Simulation summary

Compound; Space group; System; Functional; Result; measured
AgInSnS4; Imma, orthorhombic; -; DFT-r2SCAN; "a-axis lattice thermal conductivity at 300 K (r2SCAN, phonon BTE) 2.30 W m-1 K-1; κ_L along b at 300 K (r2SCAN, phonon BTE) 1.94 W m-1 K-1; c-axis phonon thermal conductivity κ_ph at T = 300 K (Boltzmann transport equation, r²SCAN meta-GGA) 2.45 W m-1 K-1; κ-weighted median phonon MFP (r2SCAN, BTE, 300 K) 55.9 nm; r2SCAN-BTE orientationally averaged lattice thermal conductivity at 300 K in the isotopically pure limit 2.24 W m-1 K-1; four-phonon scattering fraction for heat-carrying modes at 300 K from the Boltzmann transport equation with r2SCAN 10.7 %"; -
SrAsBr; P4/nmm, tetragonal; -; Meep, on r²SCAN+rVV10; "extinction ratio of the wire grid at 248 nm 15.0 dB; wire grid polarizer transmission (248 nm) 55 %"; -
Co2Al3; I4/mmm, tetragonal; -; DFT-r2SCAN; "shear elastic modulus 101 GPa; Young's modulus (Y) 251 GPa"; -
α-quartz BeF2; P3121; temperature: 300; DFT-HSE06; "phonon thermal conductivity in the direction of highest conductivity at 300 K from HSE06 Boltzmann transport calculations 2.46 W m-1 K-1; direction-averaged LTC in the isotopically pure limit at 300 K (phonon BTE at the HSE06 level) 1.99 W m-1 K-1; relative weight of the four-phonon channel in the scattering of phonons that carry heat, from HSE06-based Boltzmann transport at 300 K 32.0 %; thermal-conductivity-weighted median phonon mean free path at 300 K from HSE06 BTE calculations 1.6 nm; phonon thermal conductivity along a at 300 K from the BTE with HSE06 force constants 1.75 W m-1 K-1; BTE-calculated LTC along the b axis at 300 K using HSE06 1.75 W m-1 K-1"; -
delta′-dititanium nitride; I41/amd, tetragonal; -; DFT-r2SCAN; minimum over directions of the phonon-limited resistivity ρ at 300 K (r2SCAN, with SOC correction if any) 35.01 μΩ-cm; -
InCr(BO3)2; R-3, rhombohedral; -; r²SCAN+U; bulk modulus B 193 GPa; -
lanthanum magnesium pentaborate; P21/c, monoclinic; -; DFT-r2SCAN; V/N 9.3 A^3/atom; volume = 9.40 Å³/atom (diffraction)
AuInTe2; Ibam, orthorhombic; -; r²SCAN+rVV10; magnetic moment 0.00 μ_B/atom; -
Zn4V2O9; P21, monoclinic; -; DFT-r2SCAN; "shear elastic modulus 36 GPa; Young's modulus (Y) 98 GPa"; -
AgAl5S8; P-4, tetragonal; -; DFT-r2SCAN; "shear elastic modulus 26 GPa; Young's modulus (Y) 66 GPa"; -
Ti5Te4; I4/m, tetragonal; gap: HSE06, wavelength: 193, period: 100, width: 30, height: 150; PBEsol, with independent particles; "index of refraction of the film at 193 nm 1.94; imaginary refractive index k of the film at 193 nm 2.19"; -
Cr4ZnGaC2; P-6m2; no spin; DFT-r2SCAN; enthalpy of formation 0.04 eV per atom; -